Simulation summary

* TlUO2(HSeO3)(SeO3) (P21/c): strained cells' stresses (r2SCAN) longitudinal modulus, as AMSET was given it 39 GPa
* Li₂MgSnS₄ (lithium magnesium tin sulfide) (I4̄), temperature: 300, mass of: Mg, mass: 112.0: Boltzmann equation in the hybrid HSE06, with Mg's mass set to 112 mean lattice thermal conductivity at 300 K by the Boltzmann equation in HSE06, with one element's mass changed 7.45 W/(m K), lattice thermal conductivity in its best direction at 300 K by the Boltzmann equation in HSE06, with one element's mass changed 9.31 W/(m K), lattice thermal conductivity in its worst direction at 300 K by the Boltzmann equation in HSE06, with one element's mass changed 6.53 W/(m K), ratio of the best direction's lattice thermal conductivity to the worst's at 300 K by the Boltzmann equation in HSE06, with one element's mass changed 1.43, mean lattice thermal conductivity with one isotope of each element at 300 K by the Boltzmann equation in HSE06, with one element's mass changed 7.91 W/(m K), mean width of the phonons, as a share of their frequency, at 300 K by the Boltzmann equation in HSE06, with one element's mass changed 1.41 %
* Na₄CuO₃ (sodium copper oxide) (Cc): r2SCAN+U shear modulus 18 GPa, Young's modulus 48 GPa
* Na₄Bi₂O₅ (sodium bismuth oxide) (P1̄): r2SCAN shear modulus 26 GPa, Young's modulus 64 GPa
* CdHfN₂ (cadmium hafnium nitride) (P3m1): r2SCAN shear modulus 64 GPa, Young's modulus 171 GPa
* Rh2Se3 (R-3m): r2SCAN+rVV10 net magnetic moment 0.0 μB per atom
* CdBeSe2 (Pna21): derived from AMSET without the carriers' screening of phonons (r2SCAN's bands fitted to HSE06's, with spin-orbit coupling), and from the phonons' Boltzmann equation (r2SCAN+rVV10) peak figure of merit with electrons at 600 K for the lattice scaled from 300 K 0.069
* LiTiSe₂ (lithium titanium selenide) (P3̄m1), start: r²SCAN: G0W0 from r2SCAN quasiparticle weight Z at the Fermi level by G0W0 from r2SCAN 0.59, narrowing of the bands at the Fermi level by G0W0 from r2SCAN 6 %, occupied bandwidth by G0W0 from r2SCAN 7.00 eV
* CaSn4Te5 (I4/mmm), (112) surface: r2SCAN+rVV10 (remark: perhaps lowered by a distortion) surface energy 0.4 J/m²
* hexagonal GaTe: r2SCAN+rVV10 lattice thermal conductivity along a at 300 K by the Boltzmann equation in r2SCAN 17.92 W/(m K), lattice thermal conductivity along b at 300 K by the Boltzmann equation in r2SCAN 17.92 W/(m K), lattice thermal conductivity along c at 300 K by the Boltzmann equation in r2SCAN 1.79 W/(m K), free path beyond which half of the heat is carried at 300 K by the Boltzmann equation in r2SCAN 127.7 nm, mean lattice thermal conductivity with one isotope of each element at 300 K by the Boltzmann equation in r2SCAN 13.20 W/(m K), share of the heat-carrying phonons' scattering that is by four-phonon collisions at 300 K by the Boltzmann equation in r2SCAN 13.4 % [measured: GaTe (C2/m): thermal conductivity = 8 W/(m K) (single crystal, 300 K, laser flash)]
* AgCuCdSiTe₄ (I4̄): AMSET without the carriers' screening of phonons (r2SCAN's bands fitted to HSE06's, with spin-orbit coupling) Seebeck coefficient with 10¹⁹ electrons per cm³ at 600 K by AMSET -202 μV/K, rate at which polar phonons scatter electrons in the pure crystal at 600 K 32.2 per ps, share of polar phonons in the pure crystal's scattering of electrons at 600 K 90 %
* AgZn2F5 (Cmcm): r2SCAN0 electronic permittivity 2.35, lowest optical vibration at Γ 50 cm⁻¹, highest vibration at Γ, with the longitudinal shift 500 cm⁻¹
* YZnPO (R3̄m): an optimally tuned hybrid (PBE-based, with a spin-orbit correction) calculated excess of the least direct gap over the band gap, by the optimally tuned hybrid 0.07 eV
* Cu2GaBS4 (I-4): DD-r2SCANH with spin-orbit coupling calculated band gap 3.1 eV
* Ti₂S (titanium sulfide) (Pnnm): r2SCAN spin polarisation of the current, negative for the minority spin 0.00 %, lowest plasma frequency of any direction 1.86 eV, highest plasma frequency of any direction 2.66 eV, resistivity times mean free path 23.0 10⁻¹⁶ Ω m², resistivity times mean free path, along the best axis 15.4 10⁻¹⁶ Ω m², resistivity times mean free path, along the worst axis 31.8 10⁻¹⁶ Ω m²
* ordered CdTe₀.₇₅Se₀.₂₅ (Pmm2): AMSET without the carriers' screening of phonons (r2SCAN's bands fitted to HSE06's, with spin-orbit coupling) mobility of electrons at 300 K by AMSET 546 cm²/(V s), peak power factor with electrons at 300 K by AMSET 3.0 μW/(cm K²), Seebeck coefficient with 10¹⁹ electrons per cm³ at 300 K by AMSET -74 μV/K, peak figure of merit with electrons at 300 K for an assumed lattice 0.08, mobility of electrons at 300 K by AMSET along the second-best axis 544 cm²/(V s), rate at which polar phonons scatter electrons in the pure crystal at 300 K 29.3 per ps
* Cs-K-Au compound Cs₁₂K₃Au₄ (Im3̄m): r2SCAN, from the optical spectrum plasma energy of the free electrons 1.37 eV
* Ta-W compound Ta₈W (I4/mmm): r2SCAN+rVV10 bulk modulus 217 GPa
* W3Fe3C (Fd-3m): r2SCAN+DMFT at 600 K with a fixed double counting, paramagnetic, with an assumed rate for phonons resistivity at 600 K by DMFT 86 μΩ cm
* Sc3TlC (Pm-3m): r2SCAN density 6.25 g/cm³, energy above competing phases -134 meV/atom, cohesive energy 5.11 eV/atom, states at Fermi level 0.06 per eV per atom
* SrCdGa4O8 (Imm2): r2SCAN volume 13 Å³ per atom
* Cu₆Mn₉O₂₀ (copper manganese oxide) (P1̄): r2SCAN+U calculated least direct gap 0.37 eV
* La₅IrSe₄ (lanthanum iridium selenide) (I4/mmm): r2SCAN+rVV10 formation energy -2.0 eV per atom
* Ba₂TeI₂ (R3̄m): HSE06+D3 volume 46 Å³ per atom